DFT results

crystal	symmetry	case	method	volume [Å³ per atom]	expt.
Rb2PbO3	Cmc21	-	PET-OMat-S (machine-learned potential)	21.4	volume = 20.34 Å³/atom (diffraction)
Hg4Cd3Se2Te5	R3m	-	DFT-HSE06	33.5	-
Zn3ZrTi2N6	P31m	-	DFT-r2SCAN	11.2	-
BaMg2In2	I4/mmm	-	PET-MAD-S 1.6 (machine-learned potential)	29.9	-
CdZnSSe	P3m1	(0001) plane strained biaxially by -0.8%	PET-MAD-S 1.6 (machine-learned potential)	23.8	-
Nb2WB6	R-3m	-	DFT-HSE06	9.0	-
MgC2	C2/m	-	DFT (LDA)	11.4	-
LaZnGe3	I-4m2	-	DFT (LDA)	20.1	-
GdIr2Ga2	I4/mmm	+2% uniaxial strain along [001]	MS-B86bl	17.8	-
TeBr3	Cm	at 1 gigapascals	optB88-vdW	32.7	-
MgRhPdZn	F-43m	-	DFT (LDA)	13.6	-
Cd4HgSSe4	R3m	(0001) plane strained biaxially by +1.6%	DFT-PBEsol	28.0	-